DFT results

formula; space group; system; functional; remark; result; experiment
CdHgSe2; No. 115; superlattice with 2/2 periodicity; r²SCAN; -; bulk modulus 51 GPa; -
YNi2Si2; No. 129; -; LDA; -; density of states within about 0.4 eV of the Fermi level 0.515 states/eV per atom; -
BaIrS2; Cmcm; -; TM; doubtful: it includes the strain energy of another functional's geometry; formation energy -1.15 eV/atom; -
MnFeCo2Si2; No. 26; superlattice with 1/1 periodicity; r²SCAN; -; volume 11.6 Å³/atom; -
HfBi2; No. 129; -; r²SCAN; -; "density 12.20 g/cm³; mean distance to the nearest neighbour 3.077 Å; lattice constant a 4.306 Å; lattice constant c 8.756 Å; mean distance from Bi to its 5 nearest neighbours 3.124 Å"; -
SrCaAgMg; No. 6; superlattice with 1/1 periodicity; AM05; doubtful: it includes the strain energy of another functional's geometry; formation energy -0.11 eV/atom; -
Pt2Pd2Fe3Co3; No. 25; superlattice with 1/1 periodicity; GGA-PBEsol; -; "density 12.41 g/cm³; mean distance to the nearest neighbour 2.503 Å; lattice constant a 2.660 Å; lattice constant b 3.524 Å; lattice constant c 13.52 Å; mean distance from Co to its 11 nearest neighbours 2.556 Å"; -
Co2AgSn; No. 123; -; HSE06; -; "density of states within about 0.4 eV of the Fermi level 0.343 states/eV per atom; spin polarisation near the Fermi level -30.40 %; largest spin moment on one atom 1.674 μB"; -
Te2Se; -; free-standing 2D crystal; r2SCAN+rVV10; doubtful: it includes the strain energy of another functional's geometry; formation energy 0.14 eV/atom; -
TiB; No. 62; -; GGA-PBEsol; -; density of states within about 0.4 eV of the Fermi level 0.543 states/eV per atom; -
Co2GaGe; No. 225; -; LDA; doubtful: it includes the strain energy of another functional's geometry; formation energy -0.27 eV/atom; -
Pu2Ir3Rh3B4; No. 191; superlattice with 2/2 periodicity; r²SCAN; doubtful: it includes the strain energy of another functional's geometry; formation energy -0.70 eV/atom; -
CdI2-type SiS2; No. 164; -; LDA; -; volume 17.4 Å³/atom; SiS2 (I-42d): volume = 21.34 Å³/atom (diffraction)
Rb2Al2BiAsH2; No. 7; superlattice with 2/2 periodicity; TASK; doubtful; hole mass (harmonic mean over directions) 0.309 m_e; -
AlGaTeSSe; Pc; 2 + 2 superlattice; GGA-PBEsol; -; formation energy -0.60 eV/atom; -
NbRuO4; No. 65; superlattice with 1/1 periodicity; MACE-MPA-0 (machine-learned potential); -; formation energy -1.91 eV/atom; -
CsLaCdS3; No. 63; -; LDA; -; formation energy -1.57 eV/atom; -
CaPd2SiP; No. 107; -; r²SCAN; -; formation energy -0.91 eV/atom; -
LaScAg2Cd2P4; No. 156; superlattice with 1/1 periodicity; BEEF-vdW; -; computed band gap 0.73 eV; -
CdTiAl2; P4/mmm; -; rev-vdW-DF2; -; formation energy -0.24 eV/atom; -
Fe4Co2SiGe; No. 115; superlattice with 1/1 periodicity; LAK; doubtful: it includes the strain energy of another functional's geometry; formation energy -0.05 eV/atom; -
Nb2SiB; P63/mmc; -; r²SCAN; -; "density 6.435 g/cm³; mean distance to the nearest neighbour 2.369 Å; lattice constant a 3.282 Å; lattice constant c 12.43 Å; mean distance from B to its 6 nearest neighbours 2.278 Å"; -
WCrNi; Imma; -; r²SCAN; -; volume 12.4 Å³/atom; -
Fe2Co2Ni3Pd3; No. 7; superlattice with 2/2 periodicity; GGA-PBEsol; -; "mean distance from Ni to its 12 nearest neighbours 2.561 Å; mean distance from Pd to its 12 nearest neighbours 2.593 Å"; -